Simulation summary

Er5Pt3(10-10) slab [P63/mcm] by r²SCAN → surface energy 1.24 J/m²
Mo2Si [I4/mcm], (001) surface by r²SCAN → surface energy 2.92 J/m²
Mg2Al2Se5 [P-3m1] by a hybrid's calculation of manganese's light (HSE06 ΔSCF on r2SCAN+U's structure, scaled to measurement) → energy of Mn²⁺'s emission 1.739 eV
Pd4CuAl(100) slab [C2/m] by the study of adsorption in the RPA (on RPBE's orbitals and structures) → energy of CO on one atom less that at its best other site, in the RPA 0.09 eV
LaAl2 [P6/mmm], (10-12) surface by r²SCAN → work function 3.10 eV
Li2SrSiO4 [P3121] by an estimate of Ce³⁺'s light (r2SCAN+U ΔSCF and a learned potential's force constants, scaled to measurement) → estimated energy of Ce³⁺'s 5d-4f emission 3.07 eV
VW3 [Fm-3m] by GGA-PBEsol → shear modulus 129 GPa, Young's modulus 339 GPa
Ga5As3Te3 [Cm] by r2SCAN+rVV10 → volume 26.0 Å³ per atom
Ta3Pd7Au2 [I4/mmm] by r²SCAN → shear modulus 84 GPa, Young's modulus 225 GPa
NdMgCu4 [F-43m] by r²SCAN → shear modulus 40 GPa, Young's modulus 105 GPa
Y2ScN3 [P-3m1] by r2SCAN+rVV10 → bulk modulus 184 GPa
Sr7Ag3(10-10) slab [P63mc] by r²SCAN → surface energy 0.43 J/m²
ordered YTe0.8Se0.2(001) slab [I4/m] by r2SCAN+rVV10 → surface energy 0.62 J/m²
Mn2As3O6Br(010) slab [P2/c] by the study of adsorption in HSE06+D4 (starting from r2SCAN's structures) → adsorption energy of CO by HSE06+D4 -0.08 eV
Ni5Si3 [P63/mcm], (10-12) surface, no spin by r²SCAN → work function 4.91 eV
NaBa4B3N6 [Im-3m], neutral v_N, N-rich by r²SCAN → formation energy 3.95 eV
La3Au9In2 [Immm] by r²SCAN → formation energy -0.69 eV per atom
Mg2In2Te5 [P-3m1] by the RPA on parting layers (on PBEsol's orbitals, with r2SCAN+rVV10's spacing and relaxation) → exfoliation energy by the RPA 12.6 meV/Å²
Ca12Fe8Zr7Si5O48 [P-1] by r2SCAN+U → density 4.16 g/cm³
Rb2GeTe5 [I4/mcm] by r2SCAN+rVV10 → volume 35.8 Å³ per atom
Rb3AlO3 [C2/m] by r²SCAN → shear modulus 14 GPa, Young's modulus 37 GPa
Sc2Se3 [Fddd], Sb on Se's site by the study of a defect (r2SCAN, against HSE06's band edges) → defect's formation energy in mid-gap, under the growth that favours it 1.39 eV, defect's formation energy in mid-gap on its cheapest site, under the growth that favours it 1.39 eV
VO2(M1) [P21/c] by r2SCAN+U → density 4.64 g/cm³, energy above competing phases 9 meV/atom [lab value: density 4.65 g/cm³]
Al2SnO5 [Cmcm], W_Al by r2SCAN, against HSE06's band edges → defect's donor level, below the conduction-band bottom 0.52 eV, defect's acceptor level, above the valence-band top 4.69 eV, defect's deepest level, from the nearer band edge 2.39 eV
YNiAl4 [Cmcm] by r²SCAN → volume 17.1 Å³ per atom
TbFe4B [P6/mmm] by r²SCAN (remark: 4f moments left out) → net magnetic moment 1.40 μB per atom
Ag16Ga8B8Se31S(11-1) slab [P1] by r²SCAN → surface energy 0.29 J/m²
MgZr(BO3)2 [R-3] by r²SCAN → formation energy -3.04 eV per atom
Si2BP [I-42d], start: r²SCAN by G0W0 from r2SCAN → least direct gap by G0W0 from r2SCAN 1.07 eV, excess of the least direct gap over the band gap by G0W0 from r2SCAN 0.00 eV
TlGa15Ge8S8(22-1) slab [C2] by r²SCAN → surface energy 0.63 J/m²
YPt2Zn3(30-31) slab [P6/mmm] by r²SCAN → surface energy 1.46 J/m²
SrRhSn4(112) slab [Cmcm] by RPBE → work function 3.68 eV